| formula | symmetry | case | functional | remark | result | experiment |
|---|---|---|---|---|---|---|
| ordered Mg0.75Hg0.25Te | P-43m | pressure: 2 GPa | HSE06 | - | theoretical smallest direct gap 2.069 eV | - |
| Hg6ZnS2Se5 | R3m | applied [0001]–[1-100] shear of +1.12% | Stillinger-Weber (force field) | - | lowest optical phonon frequency at Γ (imaginary shown as negative) 19.69 cm⁻¹ | - |
| CdZn5S3Se3 | P3m1 | - | PET-OMat-S (machine-learned potential) | without LO-TO splitting | highest Γ-point phonon frequency 317 cm⁻¹ | - |
| Zr3Pt2RuZn3 | P-62m | - | PBEsol | - | density of states within about 0.2 eV of the Fermi energy 0.737 states/eV per atom; arithmetic mean of the Voigt and Reuss shear moduli 49.57 GPa; Young's modulus (Voigt–Reuss–Hill average) 134.8 GPa; C11 249.6 GPa; C12 143.4 GPa; C13 137.4 GPa | - |
| CaRuIrAs2 | I-4m2 | - | PET-OMAD-S (machine-learned potential) | - | arithmetic mean of the Voigt and Reuss shear moduli 43.71 GPa; Young's modulus (Voigt–Reuss–Hill average) 113.0 GPa; C11 203.2 GPa; C12 83.32 GPa; C13 57.29 GPa; C33 91.58 GPa | - |
| As4Se4Br3Cl | Cm | - | rVV10 | - | hole conductivity effective mass (directional harmonic mean) 0.713 m₀; arithmetic mean of the Voigt and Reuss shear moduli 16.46 GPa; Young's modulus (Voigt–Reuss–Hill average) 41.98 GPa; ν (Hill average) 0.276 | - |
| ordered Zn0.75Cd0.25Se | Amm2 | - | SevenNet-l3i5 (machine-learned potential) | - | lowest optical phonon frequency at Γ (imaginary shown as negative) 22.38 cm⁻¹ | - |
| CuAgCdGeS2Te2 | C2 | - | HISS | - | effective mass of electrons 0.15 m₀ | - |
| LuVO4 (lutetium orthovanadate) | P2/c | - | PBEsol | - | theoretical smallest direct gap 1.961 eV | LuVO4 (I41/amd): band gap 3.8 eV (single crystal) |
| In2Te | P-3m1 | - | PBEsol | doubtful | mean Fermi velocity ⟨vF⟩ 8.217 10⁵ m/s | - |
| HgZnSeS | Cc | uniaxial strain ε = -2.4% along [010] | HSE06 | - | theoretical band gap 1.27 eV | - |
| TiCoCuAl | Pmm2 | - | WC | - | density of states within about 0.2 eV of the Fermi energy 0.742 states/eV per atom; mean Fermi velocity ⟨vF⟩ 3.174 10⁵ m/s | - |
| gudmundite (FeSbS) | - | - | r2SCAN | - | mean atomic volume 16.5 Å³/atom | volume 16.59 Å³/atom (diffraction) |
| ordered Hf1.25Zr0.75S | Cm | - | optB88-vdW | doubtful: it includes the strain energy of another functional's geometry | energy of mixing ΔE_mix (reference states: Zr2S and Hf2S, both in space group P-3m1) 0.515 meV per atom | - |
| VReS3Se | P3m1 | using the WReS3Se cell parameters | r²SCAN+D3(BJ)+SOC | - | magnetization M 0.25 μ_B/atom | - |
| MgS2O6 | R3 | - | SevenNet-0+D3(BJ) (machine-learned potential) | - | bulk modulus B 20 GPa | - |
| Eu2Ag6AlGa3 | P-6m2 | - | PBEsol | - | magnetization M 1.18 μ_B/atom | - |
| Nb5Cr | Cmmm | - | HSE06 | without LO-TO splitting | highest Γ-point phonon frequency 259 cm⁻¹ | - |
| 1T-vanadium disulfide | - | under uniaxial strain of +2.4% in the [11-20] direction, other dimensions fixed | r²SCAN+D3(BJ) | - | magnetization M 0.33 μ_B/atom | - |
| Ti2Ir3Al | P4/mmm | - | AM05 | - | E_f -0.90 eV per atom | - |
| LaY3O | P4/mmm | - | HSE06 | - | mean atomic volume 25.7 Å³/atom | - |
| PdAuNiSn | P3m1 | - | SCAN | - | E_f -0.08 eV per atom | - |
| CdZn4S2Te3 | R3m | (10-10) in-plane biaxial strain of +1.6% | r2SCAN | without LO-TO splitting | highest Γ-point phonon frequency 313 cm⁻¹ | - |
| CaGa4O7 | C2/c | - | HSE06 | - | theoretical band gap 4.49 eV | - |
| LaAgOSe | P4/nmm | - | PBEsol | - | mean atomic volume 19.2 Å³/atom | - |
| Sc3RuLiAg | I4/mmm | - | HSE06 | - | E_f -0.39 eV per atom | - |
| calcite-type zinc carbonate | - | pressure: 1.5 GPa | DD-RSH-CAM | - | theoretical band gap 8.41 eV | - |
| ordered Hf0.5Zr0.5Au4 | P4/m | - | HSE06 | - | E_f -0.43 eV per atom | - |
| InAlPAs | P3m1 | applied [1-100]–[0001] shear of +4.5% | r2SCAN | without LO-TO splitting | highest Γ-point phonon frequency 431 cm⁻¹ | - |
| TaRh | P4/mmm | - | MS2 | - | density of states within about 0.2 eV of the Fermi energy 0.751 states/eV per atom; mean Fermi velocity ⟨vF⟩ 6.303 10⁵ m/s | - |
| GaAl3As3Sb | P3m1 | - | B3PW91 | - | theoretical smallest direct gap 1.278 eV | - |
| Ir2CoNi | I-4m2 | - | HSE06 | doubtful: a missing or small moment may come from starting with too little spin, or none | mean atomic volume 12.1 Å³/atom | - |